PBEsol gives Sc5Pt4Sn (P4/mmm) a volume per atom of 18.3 A^3/atom.

HSE06 predicts that Zr2Fe2GeSb (I-42d) (remark: doubtful: it includes the strain energy of another functional's geometry) has a formation energy per atom of -0.33 eV per atom.

PBEsol gives BeCu2F4 (I-42m) a photon energy at which the absorption coefficient reaches 10 μm⁻¹ of 2.740 eV, an optical reflectivity at a wavelength of 589 nm of 10.36 %, an index of refraction at 589 nm of 1.923, a k (589 nm) of 0.192, an index of refraction at 193 nm of 1.600 and a k (193 nm) of 0.455.

r²SCAN+rVV10 gives ordered GeSe0.25Te0.75 (Pm) a hole effective mass mh* harmonically averaged over directions of 0.131 m0.

HSE06 gives NbIrSi (Pnma) a theoretical band gap of 0.00 eV.

PET-OMAD-S (machine-learned potential) gives Cu6PbWSe8 (F-43m) a formation energy per atom of -0.24 eV per atom.

MS0 gives Cs2KRbS6 (Cm) a theoretical Eg (direct) of 2.263 eV.

SevenNet-l3i5 (machine-learned potential) gives ZnAl2S2TeSe (P1) a Hill shear modulus of 20.93 GPa, an isotropic Young's modulus in the Voigt–Reuss–Hill (VRH) scheme of 53.47 GPa, a VRH Poisson's ratio of 0.278, a longitudinal acoustic velocity (polycrystalline average) of 4.276 km s⁻¹, an isotropic aggregate VS of 2.373 km s⁻¹ and a Debye temperature from elastic constants of 269.5 K.

HSE06 gives UAuCu4 (F-43m) (+0.8% uniaxial strain along [001]) (remark: not the ground state) a magnetic moment of 0.35 μB per atom.

PBEsol+DMFT predicts that AgMn2GaTe4 (I-42m) (on the lattice of AgCd2GaTe4) has a maximum long-time d-shell magnetic moment in the paramagnetic phase of 4.368 μ_B and a maximum instantaneous local moment of a d shell of 4.418 μ_B.

Experimentally, unstrained PdS (tetragonal PdS, P42/m) has a highest zone-centre phonon of 400.1 cm⁻¹ (ceramic, 10 K, Raman scattering). PBEsol gives PdS (P63/mmc) (-1% biaxial strain in the (0001) plane) (remark: without LO-TO splitting) a maximum zone-center phonon frequency (no LO-TO splitting) of 226 cm-1.

r2SCAN predicts that LiZnSeH (R-3m) has a volume per atom of 16.0 A^3/atom.

HSE06 predicts that SbOCl (P4/nmm) has a theoretical Eg (direct) of 3.720 eV.

r²SCAN+D3(BJ) gives α-CO (at 2 GPa) a volume per atom of 16.0 A^3/atom.

vdW-DF-cx predicts that InHCl2 (P2_1/m) has a volume per atom of 26.5 A^3/atom.

PBEsol+DMFT predicts that Cd2FeHgTe4 (Pmm2) (+1.5% uniaxial strain along [010]) has a maximum long-time d-shell magnetic moment in the paramagnetic phase of 3.868 μ_B and a maximum instantaneous local moment of a d shell of 3.892 μ_B.

MACE-MPA-0+D3(BJ) (machine-learned potential) predicts that CdHg2Zn2Se5 (R3m) has a volume per atom of 26.6 A^3/atom.

PBEsol predicts that Y2Si2S7 (C2/m) has an isotropic aggregate VS of 2.741 km s⁻¹ and a Debye temperature from elastic constants of 317.7 K.

rVV10 predicts that C5H4O3 (P2_1/c) (at 8 GPa) has a hole effective mass mh* harmonically averaged over directions of 3.008 m0.

optB88-vdW predicts that C2H3AgClN (P21/m) (at 0.5 GPa) has a theoretical band gap of 3.14 eV.

HSE06 gives AgAuCu3In (P3m1) a volume per atom of 15.3 A^3/atom.

r²SCAN+rVV10 predicts that Zr4C3 (R-3m) has a theoretical band gap of 0.00 eV.

PET-OMAD-S (machine-learned potential) gives KNaBa2Br6 (R3) (remark: without LO-TO splitting) a maximum zone-center phonon frequency (no LO-TO splitting) of 136 cm-1.

r2SCAN gives Co5Al4Ge (P4/mmm) (spins alternating (100) planes) a magnetic moment of 0.00 μB per atom.

rVV10 gives TaSe5 (Cmcm) (+0.5% biaxial strain in the (100) plane) a volume per atom of 25.9 A^3/atom.

MACE-MPA-0 (machine-learned potential) gives LiMgCoPb (F-43m) a volume per atom of 16.7 A^3/atom.

PBEsol predicts that CaIrFeGe2 (I-4m2) has a volume per atom of 16.9 A^3/atom.

mBEEF gives Y3Ga2SnGe (Cm) a DOS within ~0.2 eV of EF of 0.560 states/eV per atom.

HSE06 predicts that Pb5STe2Se2 (Imm2) has a theoretical band gap of 0.76 eV.

r²SCAN+D3(BJ) gives SiP2O6F2 (P-3) an electron band mass of 0.54 m0.

optB86b-vdW gives ordered Mg0.5Zn0.5Se (I-42d) a formation energy per atom of -0.97 eV per atom.

rVV10 gives CTe2 (R-3m) a volume per atom of 34.7 A^3/atom.